First-principles data

We ran PBE on ZnSnO3 [Ibam] and found that its cell volume per atom is 17.8 A^3/atom. When TiAs [P63/mmc] is calculated with PET-OMat-S (machine-learned potential), the cell volume per atom is 17.5 A^3/atom. Experimentally, AuSn (P63/mmc) has a volume of 22.35 Å³/atom (diffraction). We ran PBEsol on δ-AuSn and found that its cell volume per atom is 22.6 A^3/atom. In experiments on Mg2SiO4 (Pnma), the volume is 10.34 Å³/atom (diffraction). When orthorhombic dimagnesium silicate [No. 55] is calculated with PBEsol, the cell volume per atom is 8.8 A^3/atom. When MgZn2As2P4 [P-42m] is calculated with PET-MAD-S 1.6 (machine-learned potential), the cell volume per atom is 20.6 A^3/atom. We ran MEAM (force field) on NiCu2 [Immm] and found that its cell volume per atom is 11.5 A^3/atom. We ran PBEsol on Zr2PtNi [Amm2] and found that its cell volume per atom is 17.6 A^3/atom. We ran PBE on tetragonal ordered ZnTe0.5Se0.5 [No. 115] and found that its cell volume per atom is 26.5 A^3/atom.